fluorite-type CoSi2 [Fm-3m] / DFT (PBE) (remark: without LO-TO splitting) / highest zone-center phonon frequency: 332 cm⁻¹
MgZnSi2O6 [Cm, No. 8] / rigid-ion Morse (force field) (remark: without LO-TO splitting) / highest zone-center phonon frequency: 926 cm⁻¹
HfW2S3Se3, two-dimensional (2D) nanosheet, +1% equibiaxial in-plane strain / SevenNet-0 (machine-learned potential) (remark: without LO-TO splitting) / highest zone-center phonon frequency: 359 cm⁻¹
rutile TiO2 [P42/mnm], +1.8% shear strain between [110] and [001] / GFN1-xTB (tight binding) (remark: without LO-TO splitting) / highest zone-center phonon frequency: 669 cm⁻¹ [observed: unstrained TiO2 (P42/mnm): highest zone-centre phonon = 828 cm⁻¹ (300 K, polarised Raman)]
hcp titanium / PET-OMat-S (machine-learned potential) (remark: without LO-TO splitting) / highest zone-center phonon frequency: 241 cm⁻¹
GaB2N3 [Imm2, No. 44] / DFT (PBEsol) (remark: without LO-TO splitting) / highest zone-center phonon frequency: 951 cm⁻¹
HfZrN2 [R3m, No. 160] / DFT (PBEsol) (remark: without LO-TO splitting) / highest zone-center phonon frequency: 539 cm⁻¹
FeCo5Pt6 [Cmmm] / EAM (force field) (remark: without LO-TO splitting) / highest zone-center phonon frequency: 243 cm⁻¹
Li2InPTe [P4/mmm] / PET-OMat-S (machine-learned potential) (remark: without LO-TO splitting) / highest zone-center phonon frequency: 432 cm⁻¹
cubic perovskite CaHfO3 [Pm-3m] / DFT (r2SCAN) (remark: without LO-TO splitting) / highest zone-center phonon frequency: 636 cm⁻¹
gallium(III) oxide (Ga2O3) [R3m, No. 160], same cell size and shape as Al2O3 / SevenNet-0 (machine-learned potential) (remark: without LO-TO splitting) / highest zone-center phonon frequency: 816 cm⁻¹ [observed: unstrained Ga2O3 (beta, monoclinic, C2/m): highest zone-centre phonon = 767.3 cm⁻¹ (293 K, polarized micro-Raman)]
rubidium silver bismuth chloride (Rb2AgBiCl6) [P4/mmm, No. 123] / DFT (PBE) (remark: without LO-TO splitting) / highest zone-center phonon frequency: 235 cm⁻¹
Ge9Si [I-4m2], +2.25% shear strain between [100] and [001] / PBE+D3(BJ) (remark: without LO-TO splitting) / highest zone-center phonon frequency: 386 cm⁻¹
Au3NiSn4 [Pmma] / MACE-MPA-0 (machine-learned potential) (remark: without LO-TO splitting) / highest zone-center phonon frequency: 214 cm⁻¹
Cs4ZnCl6 [Im-3m], at 4.5 GPa / DFT (PBEsol) (remark: without LO-TO splitting) / highest zone-center phonon frequency: 210 cm⁻¹
Sc4YN5 [Immm, No. 71] / DFT (PBEsol) (remark: without LO-TO splitting) / highest zone-center phonon frequency: 632 cm⁻¹
WNbCo4 [F-43m, No. 216] / MACE-MPA-0 (machine-learned potential) (remark: without LO-TO splitting) / highest zone-center phonon frequency: 325 cm⁻¹
Rb4Br3Cl [Im-3m, No. 229] / DFT (PBEsol) (remark: without LO-TO splitting) / highest zone-center phonon frequency: 99 cm⁻¹
PtCu3 [Pm-3m] / PW91 (remark: without LO-TO splitting) / highest zone-center phonon frequency: 221 cm⁻¹
ScAg2 [I4/mmm], +1% uniaxial strain along [110] / DFT (PBE) (remark: without LO-TO splitting) / highest zone-center phonon frequency: 203 cm⁻¹
InAlN2 [R3m, No. 160] / DFT (r2SCAN) (remark: without LO-TO splitting) / highest zone-center phonon frequency: 736 cm⁻¹
Pb2ZnSSe2 [I-4m2, No. 119] / DFT (PBE) (remark: without LO-TO splitting) / highest zone-center phonon frequency: 224 cm⁻¹
In3GaSbP3 [R3m, No. 160], (0001) biaxial strain, ε = -1.5% / PET-OMAD-S (machine-learned potential) (remark: without LO-TO splitting) / highest zone-center phonon frequency: 314 cm⁻¹
CsCl-type MgPd [Pm-3m], +2% uniaxial strain along [001] / DFT (PBEsol) (remark: without LO-TO splitting) / highest zone-center phonon frequency: 255 cm⁻¹
BaPbSn2O6 [P4/mmm, No. 123] / MACE-MPA-0 (machine-learned potential) (remark: without LO-TO splitting) / highest zone-center phonon frequency: 664 cm⁻¹
CdBi4Te7 [P-3m1] / GFN1-xTB (tight binding) (remark: without LO-TO splitting) / highest zone-center phonon frequency: 184 cm⁻¹
hexagonal hafnium diboride, at 4 GPa / PET-OMAD-S (machine-learned potential) (remark: without LO-TO splitting) / highest zone-center phonon frequency: 782 cm⁻¹
SnZnSe2 [R-3m, No. 166] / DFT (PBEsol) (remark: without LO-TO splitting) / highest zone-center phonon frequency: 155 cm⁻¹
In2PAs [P-4m2, No. 115], (001) biaxial strain, ε = +3% / DFT (PBE) (remark: without LO-TO splitting) / highest zone-center phonon frequency: 271 cm⁻¹
SnGeTe2, two-dimensional (2D) nanosheet, +4% equibiaxial in-plane strain / PET-MAD-S 1.6 (machine-learned potential) (remark: doubtful: it relaxed to a cell whose proportions differ from the given one's by over 8%; without LO-TO splitting) / highest zone-center phonon frequency: 191 cm⁻¹
Mg6Zn2GaN [P4/mmm] / PET-OMat-S (machine-learned potential) (remark: without LO-TO splitting) / highest zone-center phonon frequency: 646 cm⁻¹
lead magnesium niobate (Pb3MgNb2O9) [P-3m1, No. 164] / DFT (r2SCAN) (remark: without LO-TO splitting) / highest zone-center phonon frequency: 827 cm⁻¹